compound	symmetry	system	functional	remark	highest optical phonon frequency at Γ [cm⁻¹]	measured
AgCuZnSiSe₄	I4̄, tetragonal	-	HSE06	without LO-TO splitting	415	-
Al₃BN₃P	P3m1, trigonal	-	r²SCAN	without LO-TO splitting	905	-
L12 ScRh₃	-	-	vdW-DF3-opt2	without LO-TO splitting	241	-
PbSnS2	R3m	-	PBEsol	without LO-TO splitting	233	-
Pb2Si3C4Ge	I-4m2	on the lattice of Sn2Si3C4Ge	r²SCAN	without LO-TO splitting	710	-
Al3PAs2	P3m1	+1% uniaxial strain along [1-100]	PBEsol	without LO-TO splitting	425	-
HfSnPt2Se8	P2/m	-2.4% uniaxial strain along [100]	MACE-MPA-0+D3(BJ) (machine-learned potential)	without LO-TO splitting	233	-
Al₄As₃Sb	Pmm2, orthorhombic	-	GFN1-xTB (tight binding)	without LO-TO splitting	358	-
In₂GaAlAs₄	P4̄m2, tetragonal	-	BEEF-vdW	without LO-TO splitting	340	-
CsCl-type nickel monoaluminide	-	-	EAM (force field)	without LO-TO splitting	274	-
Ge4PbC3	P3m1	on the lattice of Ge4SnC3	r²SCAN	without LO-TO splitting	823	-
Ba₂Ga₂O₅	Imma, orthorhombic	-	PBEsol	without LO-TO splitting	849	-
α-WSnO₄	-	+2.25% (100) biaxial strain, out-of-plane dimension fixed	r²SCAN	without LO-TO splitting	965	unstrained WSnO4 (Pnna): highest zone-centre phonon = 778 cm⁻¹ (powder, micro-Raman spectroscopy)
YRu₂SiP	I4mm, tetragonal	-	PBEsol	without LO-TO splitting	433	-
rock-salt chromium monocarbide	-	+1.6% (110) biaxial strain, out-of-plane dimension fixed	PBEsol	without LO-TO splitting	475	-
LaH₂I	R3̄m, rhombohedral	[112̄0], [11̄00] shear strain component = +1.5%	PET-MAD-S 1.6+D3(BJ) (machine-learned potential)	without LO-TO splitting	1032	-